Computed values

ZrFe0.75Co0.25Si in Pnma, random alloy by DFT-r2SCAN → mixing energy 21.8 meV/atom, symmetric Margules parameter W 0.348 eV per shared site, net spin magnetization 0.58 Bohr magnetons per atom, calculated density 6.37 g/cc, relative volume of mixing ΔV_mix/V_Vegard 0.1 %
Cu₂Ge₀.₂₆₇Sn₀.₇₃₃Te₃ in Imm2, randomly substituted solid solution by r2SCAN+rVV10 → average nearest-neighbor distance d(Ge–Te) 2.67 angstrom, average nearest-neighbor distance d(Sn–Te) 2.81 angstrom
Cu₂MgSiSe₄ in Pmn2₁, electron trapped by its own lattice distortion by DFT-r2SCAN (remark: no self-trapped carrier was found) → trapping energy E_trap 0.00 eV
chalcopyrite CuGaTe₂ in I4̄2d, Ga self-interstitial by r2SCAN+rVV10 with HSE06 band edges → (+/0) defect level above the top of the valence band 1.24 eV, (+/0) defect level below the bottom of the conduction band 0.16 eV, (0/-) defect level above the top of the valence band 1.38 eV, (0/-) defect level below the bottom of the conduction band 0.02 eV
rock-salt PbTe, (100)-oriented surface, PbTe termination above PbTe, from the bulk band edges by DFT-HSE06 → CBM depth below vacuum 3.75 eV [expt.: PbTe (Fm-3m): electron affinity 4.6 eV (photoemission)]
Rb₂TbScTe₄ in P2/m, vacancy on the Tb sublattice by r2SCAN+rVV10 with HSE06 band edges (remark: further charges may be stable; 4f levels left out) → (+/2-) defect level above the top of the valence band 0.64 eV, (+/2-) defect level below the bottom of the conduction band 1.08 eV, (2-/3-) defect level above the top of the valence band 0.99 eV, (2-/3-) defect level below the bottom of the conduction band 0.72 eV
SbAsO₄ in P2₁/m by r2SCAN+rVV10 → E_exfol 29.4 meV Å⁻², E_exfoliation 81 meV/atom, depth of the monolayer valence band maximum below the vacuum level 6.99 eV
Gd3CoNi in C2/m, (001) surface, ending in Gd over Gd and Co by DFT-r2SCAN → Gd magnetic moment (topmost sites, within atomic spheres) 7.25 μB, Co magnetic moment (topmost sites, within atomic spheres) 1.35 μB